First-principles data

Crystal & Space group & System & Method & Remark & Result & experimental value \\
\hline
Cs2PoI6 & Fm-3m & (111) surface, 6.8 Å film & r2SCAN+rVV10 & - & E$_{vac}$ − E$_{CBM}$ 3.9 eV & - \\
Zn$_{3}$Pd$_{2}$PtMg$_{3}$ & P-62m, No. 189 & neutral O in an interstitial position (O$_\text{i}$), 27-atom simulation cell, with respect to the elemental phases & vdW-DF-cx & doubtful: it includes the strain energy of another functional's geometry & ΔE$_{f}$ -2.3 eV & - \\
indium sulfide & P2$_{1}$/m, No. 11 & (010) face, thickness t = 13.6 Å & LDA & doubtful: it includes the strain energy of another functional's geometry & E$_{surf}$ 0.6 J/m² & - \\
HfInSe2 & R3m & - & PBEsol & - & unit-cell edge length a 3.619 Å; c 25.36 Å & - \\
Pb5S2SeTe2 & Imm2 & - & LDA & doubtful: the gap is so narrow that the bands may be inverted & electron effective mass 0.13 m0 & - \\
Y8C3N & R-3m & neutral N-on-C antisite, 24-atom cell & r2SCAN & - & average outward relaxation of the first-neighbor shell around the defect -0.013 Å; largest host-atom relaxation distance 0.019 Å & - \\
Al$_{3}$Cu$_{2}$CoZrSc$_{2}$ & Amm2, No. 38 & neutral Zr vacancy (V$_\text{Zr}$), 36-atom simulation cell, with respect to the elemental phases & LDA & doubtful: it includes the strain energy of another functional's geometry & ΔE$_{f}$ 3.6 eV & - \\
LiNbO3-type ZnSnO3 & R3c & Re substituting for Zn, 1 in 8 & r2SCAN & doubtful: differences from other cells or methods may come from unequal k-meshes, smearings or other settings & largest local spin magnetic moment μ$_{spin}$ 1.696 μ_B & - \\
RhPdBaGe$_{2}$ & I-4m2, No. 119 & In incorporated on the Pd sublattice (In$_\text{Pd}$), sublattice concentration 1/5 & HSE06 & - & density of states within about 0.4 eV of the Fermi energy 0.472 states/eV per atom & - \\
Ni$_{2}$BaGe & P6$_{3}$/mmc, No. 194 & - & HSE06 & - & density of states within about 0.2 eV of the Fermi energy 0.587 states/eV per atom & - \\
Cd$_{5}$S$_{3}$Te$_{2}$ & R3m, No. 160 & (11-20) face, thickness t = 6.4 Å & HSE06 & - & calculated smallest valence-to-conduction band gap at the same k-point 2.350 eV & - \\
AlInZr$_{2}$ & Pmmm, No. 47 & (110) face, thickness t = 10.0 Å & r2SCAN & - & density of states within about 0.2 eV of the Fermi energy 0.859 states/eV per atom & - \\
Zn2Cr3AlSe8 & R-3m & - & PBEsol+DMFT & - & largest paramagnetic-state d-shell local moment at long times 3.242 μ_B; largest instantaneous d-electron local moment 3.438 μ_B & - \\
Mg5Ag6Al & C2/m & Sn substituting for Mg (site 3 of 3), 1 in 10 & r2SCAN & - & density of states within about 0.4 eV of the Fermi energy 0.243 states/eV per atom & - \\
Sn$_{2}$Ir$_{2}$Mg & - & thin (10-10)-oriented layer, around 12 Å in thickness, indices relative to the ordered structure's axes, outermost Ir exchanged for Co & PBEsol & - & net spin moment 0.1 Bohr magnetons per atom & - \\
β-indium monoselenide & - & Te incorporated on the Se sublattice (Te$_\text{Se}$), sublattice concentration 1/16 & LDA & - & calculated widest band gap in the vicinity of the Fermi level 0.228 eV; calculated highest occupied to lowest unoccupied eigenvalue gap 0.228 eV & undoped InSe (P63/mmc): band gap = 1.27 eV (300 K, optical absorption) \\